Li₂CuAgF₄ (P-6m2), 1 + 1 superlattice; r²SCAN; calculated band gap Eg: 0.00 eV
BaSrTi2O6 (P4/mmm), 1 + 1 superlattice; SCAN; calculated band gap Eg: 2.26 eV [lab value: Ba0.5Sr0.5TiO3 (alloy, Pm-3m): optical gap 3.96 eV (film)]
SbBiSeTe2, sheet; PET-MAD-S 1.6+D3(BJ) (machine-learned potential); formation energy per atom: -0.22 eV per atom
CuAu-type copper indium sulfide; MACE-MPA-0+D3(BJ) (machine-learned potential); mean atomic volume: 21.1 Å³ per atom [lab value: CuInS2 (I-42d): volume 21.20 Å³/atom (diffraction)]
TiSnO4 (P-421m), 2 + 2 superlattice; LDA; B0: 219 GPa
WSSe, 2D sheet, two layers, parallel, S over a hollow; PBE+D3(BJ) (remark: doubtful); ionization potential: 4.26 eV
Cu₄TiS₄ (I-42m); r²SCAN (remark: doubtful: it includes the strain energy of another functional's geometry); formation energy per atom: -0.74 eV per atom
WMoSe₂S₂ (P-6m2), 2 + 2 superlattice; PBE+D3(BJ); B0: 61 GPa
HfTiSi2C4 (P3m1), 1 + 1 superlattice; MS2 (remark: doubtful: it includes the strain energy of another functional's geometry); formation energy per atom: -0.03 eV per atom
InAlSbAs (P3m1), 3 + 3 superlattice; r²SCAN; density: 4.875 g/cm3; mean nearest-neighbor separation: 2.614 angstrom; cell parameter a: 4.315 angstrom; unit-cell parameter c: 21.45 angstrom; As–neighbour distance averaged over the 4 closest atoms: 2.604 angstrom; Sb–neighbour distance averaged over the 4 closest atoms: 2.716 angstrom
PdFeCoNi (Pmmm); EAM (force field); mean atomic volume: 12.3 Å³ per atom
GaAlAsP (Pmm2), 3 + 3 superlattice; PBEsol; density: 3.909 g/cm3; mean nearest-neighbor separation: 2.403 angstrom; cell parameter a: 3.935 angstrom; length of lattice vector b: 3.936 angstrom; unit-cell parameter c: 16.67 angstrom; P–neighbour distance averaged over the 4 closest atoms: 2.379 angstrom
STO (P4mm); PBEsol; CBM effective mass: 0.59 m₀ [lab value: SrTiO3 (phase not stated): electron mass 4.9 m_e (5.3e+20 carriers per cm³, 4.2 K, density-of-states, all ellipsoids, n-type hydrogen-reduced, magnetic susceptibility)]
Cu₂CoSn (Cmcm); SevenNet-0 (machine-learned potential); Hill-averaged shear modulus GH: 31.99 GPa; polycrystalline Young's modulus (Hill): 88.34 GPa; maximum zone-centre phonon frequency ω_max of the modelled cell: 228.2 cm^-1
arsenic sulfoiodide (Pnma); vdW-DF-cx; formation energy per atom: -0.58 eV per atom
Bi₂SeTe₂, 2D sheet, two layers, parallel, Te over Se; r²SCAN+D3(BJ); bilayer E_bind per unit area: 0.182 J m⁻²
SnSi₂Ge₃ (Imm2); HSE06; calculated band gap Eg: 0.81 eV
Ni₂SeS (R3m), 1 + 1 superlattice; r²SCAN; mean atomic volume: 14.7 Å³ per atom
Fe₂Rh₂N (P4/mmm); PBEsol; N(E) within ~0.4 eV of EF: 0.956 states/eV per atom; spin polarization near EF: -19.75 %; maximum local spin moment: 2.758 μB
TaNbCN (P3), 2 + 2 superlattice; PBEsol; N(E) within ~0.4 eV of EF: 0.326 states/eV per atom
Sn (Fm-3m); LAK (remark: doubtful); N(E) within ~0.4 eV of EF: 0.523 states/eV per atom
Sc₂TaNbRu₄ (P4/nmm), 2 + 2 superlattice; PBEsol; N(E) within ~0.4 eV of EF: 0.256 states/eV per atom; Hill-averaged shear modulus GH: 104.6 GPa; polycrystalline Young's modulus (Hill): 270.6 GPa; Poisson's ratio νH in the Hill approximation: 0.294; isotropic aggregate VP: 5.911 km s⁻¹; speed of sound (shear waves, polycrystal): 3.193 km s⁻¹
CuCoNiGe₂ (Pm), 2 + 2 superlattice; LDA; N(E) within ~0.4 eV of EF: 0.578 states/eV per atom
wurtzite gallium antimonide; PBEsol; formation energy per atom: -0.11 eV per atom [lab value: GaSb (F-43m): formation enthalpy -41.86 kJ/mol (298 K)]
yttrium scandate (P3m1), 1 + 1 superlattice; PBEsol; hole eff. mass (directional harmonic avg.): 0.871 m₀
WSiGe (Cmme), 2 + 2 superlattice; LDA; formation energy per atom: -0.22 eV per atom
WC-type niobium nitride; r²SCAN; N(E) within ~0.4 eV of EF: 0.103 states/eV per atom
Ru₂ZnGe (P4/mmm); r²SCAN; cell parameter a: 2.995 angstrom; unit-cell parameter c: 6.026 angstrom; density: 10.45 g/cm3; mean nearest-neighbor separation: 2.576 angstrom; Ge–neighbour distance averaged over the 8 closest atoms: 2.553 angstrom
GaInNAs (P3m1); WC; N(E) within ~0.4 eV of EF: 0.300 states/eV per atom
Li₂FeO₂ (P-3m1); LDA; N(E) within ~0.4 eV of EF: 0.341 states/eV per atom; spin polarization near EF: -99.97 %; maximum local spin moment: 3.380 μB
EuTl₂ (P6₃/mmc); LAK (remark: doubtful); N(E) within ~0.4 eV of EF: 0.580 states/eV per atom; spin polarization near EF: 73.59 %
Th₂SiGeTe₂ (P4/mmm), 1 + 1 superlattice; HSE06; calculated band gap Eg: 0.00 eV